We ran DFT-PBE on α-lithium oxide (remark: without LO-TO splitting) and found that its maximum zone-center phonon frequency (no LO-TO splitting) is 523 cm^-1. Measurements on it find a highest zone-centre phonon of 520 cm⁻¹ (antifluorite, powder, Raman spectroscopy). When titanium orthosilicate (Cmmm, #65) is calculated with DFT-PBE (remark: without LO-TO splitting), the maximum zone-center phonon frequency (no LO-TO splitting) is 827 cm^-1. We ran DFT-PBEsol on magnesite (magnesium carbonate) (R3̄c, #167) (-0.8% biaxial strain parallel to (101̄0)) (remark: without LO-TO splitting) and found that its maximum zone-center phonon frequency (no LO-TO splitting) is 1456 cm^-1. In experiments on unstrained MgCO3 (R-3c), the highest zone-centre phonon is 1446 cm⁻¹ (single crystal, Raman). When MoTaW₂ (P4mm, #99) is calculated with EAM (force field) (remark: without LO-TO splitting), the maximum zone-center phonon frequency (no LO-TO splitting) is 219 cm^-1. We ran PET-OMat-S (machine-learned potential) on In₂PSb (R3̄m, #166) (remark: without LO-TO splitting) and found that its maximum zone-center phonon frequency (no LO-TO splitting) is 172 cm^-1. We ran DFT-PBEsol on rock salt zinc sulfide (remark: without LO-TO splitting) and found that its maximum zone-center phonon frequency (no LO-TO splitting) is 106 cm^-1. Measurements on ZnS (F-43m) find a highest zone-centre phonon of 277 cm⁻¹ (Raman scattering at room temperature). When HfTa₂C₃ (I4/mmm, #139) is calculated with SevenNet-l3i5 (machine-learned potential) (remark: without LO-TO splitting), the maximum zone-center phonon frequency (no LO-TO splitting) is 650 cm^-1. When CsCl-type LaIn (Pm-3m) is calculated with DFT-PBEsol (remark: without LO-TO splitting), the maximum zone-center phonon frequency (no LO-TO splitting) is 104 cm^-1.